{"formula": "CO₂", "sg": "#96", "experimental value": "CO2 (Pa-3): bulk modulus = 8 GPa (from measured speeds of sound)", "xc": "DFT-PBEsol", "bulk elastic modulus [GPa]": 132}